First-principles data

| formula | space group | method | cell volume per atom [Å3/atom] | experiment |
|---|---|---|---|---|
| TaTi3 | Fm-3m | DFT-PBE | 17 | - |
| ordered W₀.₂₅Mo₀.₇₅ | P4/mmm, No. 123 | PET-OMat-S (machine-learned potential) | 16 | - |
| beta-Nb2N | P-31m | DFT (LDA) | 13 | - |
| Na2Li2BaSr3H12 | P-4m2 | SevenNet-l3i5 (machine-learned potential) | 13 | - |
| zincblende silicon carbide | - | WC | 11 | volume = 10.35 Å³/atom (diffraction) |
| CsRbKScH₆ | F4̄3m, No. 216 | MACE-MPA-0 (machine-learned potential) | 20 | - |
| ZrCl₄ (zirconium(IV) chloride) | P2/c, No. 13 | PBE+D3(BJ) | 28 | volume = 27.82 Å³/atom (diffraction) |
| ordered ZnSe₀.₇₅S₀.₂₅ | P4̄3m, No. 215 | DFT (LDA) | 21 | - |